With DFT (PBEsol), we obtain for PtCo₃SnS₂ [R3̄m] (+0.8% uniaxial strain along [0001]) an average lateral strain of -0.247 %.
Calculations on trigonal tellurium (+2.4% biaxial strain in the (0001) plane) with hybrid DFT (HSE06) (remark: doubtful: the step to a band edge, which was taken from another method's bands, may not hold here) yield a theoretical energy band gap of 0.56 eV. In the lab, unstrained Te (hexagonal, P3121) shows a band gap of 0.32 eV (electrical conductivity).
Calculations on W₂Mo₂Se₃Te₅ [P3m1] (+3.38% shear strain between [1-100] and [0001]) with rev-vdW-DF2 yield a theoretical smallest valence-to-conduction band gap at the same k-point of 0.701 eV.
With DFT (PBEsol), we obtain for ScAl3N4 [P3m1] (at 8 GPa) a minimum optical phonon frequency ω_min at the Γ point (imaginary modes negative) of 116.5 1/cm, a mean high-frequency relative permittivity of 5.292, an orientationally averaged refractive index in the long-wavelength limit of 2.300 and an optical anisotropy Δn (n_e − n_o) of -0.009.
Calculations on simple cubic barium bismuthate with RPBE yield a volume of 18.0 Å³ per atom. In the lab, BaBiO3 (C2/m) shows a volume of 16.35 Å³/atom (diffraction).
With DFT (r2SCAN), we obtain for Nb₄VSe₈ [P6₃/mmc] (at 4 GPa) a lattice parameter a of 6.884 angstrom, a c-axis lattice parameter of 12.53 angstrom, a mass per unit volume of 6.808 g/cm3, a mean nearest-neighbour distance of 2.532 angstrom, a shortest center-to-vertex distance in the Se coordination polyhedron of 2.503 angstrom and a longest center-to-vertex distance in the Se coordination polyhedron of 2.606 angstrom. Experiment gives Nb4VSe8 (Co1/4NbSe2 type, P63/mmc) at ambient pressure c = 12.66 Å (powder).
Calculations on NiCu3 [Cmmm] (at 6 GPa) with DFT (r2SCAN) yield a DOS near E_F (about ±0.2 eV) of 0.467 states/eV per atom and an avg. Fermi velocity v_F of 5.926 10⁵ m/s.
Calculations on Ge3Hf3N8 [P-6] with PET-OMat-S (machine-learned potential) yield a Hill-averaged shear modulus G_H of 35.93 GPa, an E_VRH of 99.31 GPa, a stiffness matrix element C11 of 188.9 GPa, a stiffness matrix element C12 of 128.7 GPa, a stiffness matrix element C13 of 91.75 GPa and a stiffness matrix element C33 of 262.3 GPa.
Calculations on B2 ruthenium monosilicide (-1.5% uniaxial strain along [001]) with RPBE yield a strain energy per atom of 3.866 meV/atom and a uniaxial stress σ (positive in tension) of -6.537 GPa.
With DFT (PBE), we obtain for tetragonal perovskite potassium niobate (-1.6% biaxial strain in the (001) plane) a minimum optical phonon frequency ω_min at the Γ point (imaginary modes negative) of 110.7 1/cm, a mean high-frequency relative permittivity of 4.915, an orientationally averaged refractive index in the long-wavelength limit of 2.217 and an optical anisotropy Δn (n_e − n_o) of -0.368. Experimentally, unstrained KNbO3 (Amm2) has an electronic permittivity of 4.5 (single crystal, at 1060 nm, square of refractive index at 1.06 um), a refractive index of 2.33 (at 633 nm) and a size of the birefringence of 0.1478 (single crystal).
With PBE+D3(BJ), we obtain for WSnS₄ [P6̄m2] (+1.2% biaxial strain in the (0001) plane) a strain energy per atom of 4.108 meV/atom and a half-trace of the in-plane stress tensor (compression negative) of 2.845 GPa.
Calculations on ordered Ge₀.₂₅Si₀.₇₅O₂ [Immm] (+1.5% biaxial strain in the (010) plane) with rigid-ion Morse (force field) yield a volume of 8.8 Å³ per atom.
Calculations on hafnium ditelluride [P3̄m1] (at 6 GPa) with r2SCAN+rVV10 yield a DOS near E_F (about ±0.2 eV) of 0.246 states/eV per atom and an avg. Fermi velocity v_F of 5.469 10⁵ m/s.
With GW (G0W0 from PBE), we obtain for ordered Sc₀.₅Al₀.₅N [R3̄m] a theoretical smallest valence-to-conduction band gap at the same k-point of 3.850 eV.
Calculations on Co2Pt3PdSi3 [Amm2] (+1.5% uniaxial strain along [100]) with DFT (PBEsol) yield a net spin moment of 0.22 μB per atom.
With DFT (PBEsol), we obtain for ferric oxide [R3̄c] (+1.5% biaxial strain in the (10-10) plane, other dimensions held) a DOS near E_F (about ±0.2 eV) of 0.817 states/eV per atom, a DOS spin polarization near E_F of -94.80 %, a max. atomic spin moment m_s of 0.947 Bohr magnetons, a strain energy per atom of 6.605 meV/atom and a half-trace of the in-plane stress tensor (compression negative) of 8.726 GPa. When unstrained Fe2O3 (α, corundum, R-3c) is measured, the ordered moment is 5 μB (for Fe).
Calculations on GeSi5N8 [Pm] (+2% biaxial strain in the (001) plane) with DFT (PBEsol) yield a theoretical energy band gap of 3.64 eV.
With DFT (PBE), we obtain for Zr₂HfN₃ [Immm] a DOS near E_F (about ±0.2 eV) of 0.328 states/eV per atom, a directionally averaged bare plasma frequency of 7.953 eV and an orientationally averaged ρλ figure of merit of 7.510 10⁻¹⁶ Ω m².
Calculations on NaLuMn₆O₈ [R3] with PBE+U yield a net spin moment of 0.00 μB per atom.
Calculations on Mg2Sb [Fm-3m] with DFT (r2SCAN) yield a DOS near E_F (about ±0.2 eV) of 0.656 states/eV per atom and an avg. Fermi velocity v_F of 7.851 10⁵ m/s.
Calculations on ordered Si₀.₅Ge₀.₂₅Sn₀.₂₅ [R3m] (+0.8% uniaxial strain along [1-100]) with hybrid DFT (HSE06) yield a theoretical energy band gap of 0.42 eV.
Calculations on monoclinic WO3 [P21/c] (+1.6% uniaxial strain along [001]) with HSE06@PBE (remark: doubtful: the cells may differ in a second way, such as a distortion that only some of them made, so their differences needn't come from the stated change) yield a theoretical smallest valence-to-conduction band gap at the same k-point of 2.671 eV. In experiments on unstrained WO3 (P21/c), the smallest direct gap is 3.5 eV (direct optical gap, photoelectrochemical).
Calculations on Al2AsSb [P3m1] with PET-OMat-S (machine-learned potential) yield an incompressibility of 57 GPa.
Calculations on Sr₂SnTiO₆ [Fm3̄m] with DFT (PBEsol) yield a volume of 12.6 Å³ per atom.
With PBE+D3(BJ), we obtain for HfNbSe₄ [P2/m] (at 3 GPa) a volume of 20.9 Å³ per atom.
With DFT (PBEsol), we obtain for LaCuOSe [P4/nmm] a volume of 17.4 Å³ per atom. In the lab, LaCuOSe (P4/nmm) shows a volume of 18.19 Å³/atom (diffraction).
With SevenNet-0 (machine-learned potential), we obtain for Pb2ZrNbO6 [R3m] a minimum optical phonon frequency ω_min at the Γ point (imaginary modes negative) of -49.66 1/cm.
Calculations on ordered Ga₀.₂₅Al₀.₇₅N [P4̄3m] with LAK yield a formation energy of -1.36 eV atom⁻¹.
Calculations on In₃Ga₄P₇ [R3m] (-3% biaxial strain in the (0001) plane) with PET-OMat-S (machine-learned potential) yield a volume of 22.2 Å³ per atom.
With DFT (r2SCAN), we obtain for bcc titanium a DOS at the Fermi level of 2.139 states/eV per atom and an avg. Fermi velocity v_F of 3.035 10⁵ m/s.
Calculations on layered lithium niobite (+0.5% biaxial strain in the (0001) plane) with MACE-MPA-0 (machine-learned potential) yield a volume of 10.2 Å³ per atom. In experiments on unstrained LiNbO2 (P63/mmc), the volume is 9.66 Å³/atom (diffraction).
Calculations on D03 Fe₃Ge with DFT (PBE) yield a stiffness matrix element C44 of 129.7 GPa, a max. atomic spin moment m_s of 2.537 Bohr magnetons and a Poisson's ratio (Voigt–Reuss–Hill average) of 0.350. Measurements on Fe3Ge (Pm-3m) find an ordered moment of 2.2 μB (for Fe, magnetization and Mossbauer spectroscopy).